Simulation summary

When Ag3CuCo2Sn2 (space group Pm) (on the lattice of Ag3CuPd2Sn2) is calculated with GGA-PBEsol, the mean distance to the nearest neighbour is 2.738 Å and the mean distance from the Co site to its 12 nearest neighbours is 2.855 Å.
We ran MACE-MPA-0 (machine-learned potential) on orthorhombic Pb₄CGe₃ (space group Amm2) and found that its lowest optical phonon at the zone centre (negative if imaginary) is 28.93 cm⁻¹.
When trigonal Hf₂ZrCN₂ (space group P3̄m1) (+3% uniaxial deformation along [0001]) is calculated with GGA-PBEsol, the lattice constant a is 3.196 Å, the lattice constant c is 8.120 Å, the density is 11.29 g/cm³, the mean distance to the nearest neighbour is 2.284 Å, the shortest distance from N to its first shell of neighbours is 2.284 Å and the longest distance from N to its first shell of neighbours is 2.301 Å.
When δ-WN (space group P-6m2) (+2% biaxial strain in the (0001) plane) is calculated with GGA-PBEsol (remark: doubtful: the k-mesh, or the interpolation on it, may be too coarse), the density of states within about 0.2 eV of the Fermi level is 0.494 states/eV per atom.
When trigonal CaGaGeH (space group P3m1) is calculated with GGA-PBE, the formation energy is -0.4 eV/atom.
We ran LAK on orthorhombic Ag₅AuIn₂ (space group C222) (remark: doubtful: the k-mesh, or the interpolation on it, may be too coarse) and found that its density of states within about 0.2 eV of the Fermi level is 0.285 states/eV per atom.
We ran WC on L10 iron platinum and found that its density of states within about 0.2 eV of the Fermi level is 0.645 states/eV per atom, its mean Fermi velocity is 5.168 10⁵ m/s, its spin polarisation near the Fermi level is -35.46 % and its largest spin moment on one atom is 2.835 μB. As measured, it has an ordered moment of 2.8 μB (for Fe, by neutron diffraction, on a bulk sample).
When antiperovskite Fe₃PdN is calculated with GGA-PBE, the density of states within about 0.2 eV of the Fermi level is 0.808 states/eV per atom, the spin polarisation near the Fermi level is -63.07 % and the largest spin moment on one atom is 2.366 μB.
We ran rSCAN on a 2D sheet of VWS₂Se₂ (at the lattice parameters of NbWS₂Se₂) and found that its work function is 5.8 eV.
We ran GGA-PBEsol on beta-Si3N4 (space group P63/m) (at 4 GPa) and found that its lowest optical phonon at the zone centre (negative if imaginary) is 170.7 cm⁻¹.
When CdHgS2 (space group R-3m) is calculated with AM05, the formation energy is -0.2 eV/atom.
When tetragonal CO₂ (carbon dioxide) (space group P4₂/mnm) is calculated with GGA-PBE, the volume is 10 Å³/atom. Experiment gives CO2 (Pa-3) a volume of 14.82 Å³/atom (150 K, diffraction).
When InAlPSb (space group R3m) (at 3 GPa) is calculated with GGA-PBE, the mean electron effective mass is 0.08 m_e.
When TaNbAsP (space group Imm2) is calculated with GGA-PBE, the volume is 17 Å³/atom.
When NaH2Sb3O9 (space group P-1) is calculated with SevenNet-l3i5 (machine-learned potential), the lowest optical phonon at the zone centre (negative if imaginary) is 45.48 cm⁻¹.
When Au5Sb (space group R32) is calculated with PBE+D3(BJ), the density of states within about 0.2 eV of the Fermi level is 0.289 states/eV per atom.